First-principles data

CaFe2P2 [I4/mmm], no spin by r2SCAN meta-GGA → cell volume per atom 14.4 Å3/atom [measured: CaFe2P2 (I4/mmm): volume = 14.84 Å³/atom (diffraction)]
cubic MgZrF6 by r2SCAN0 → cell volume per atom 15.6 Å3/atom
CdXe2Br2 [R-3m] by r2SCAN+D4 → cell volume per atom 39.8 Å3/atom
PbCu2Pd4O8 [I4/mmm] by r2SCAN meta-GGA → cell volume per atom 14.2 Å3/atom
TaNbBi2 [P4mm] by GGA-PBE → cell volume per atom 25.6 Å3/atom
Li3Hg [Pm-3m] by r2SCAN meta-GGA → cell volume per atom 17.6 Å3/atom [measured: Li3Hg (Fm-3m): volume = 17.65 Å³/atom (diffraction)]
Th3Be2Si2C [R-3m] by r2SCAN meta-GGA → cell volume per atom 19.1 Å3/atom
NaAg2SbS3 [Cc] by r2SCAN+rVV10 → cell volume per atom 22.4 Å3/atom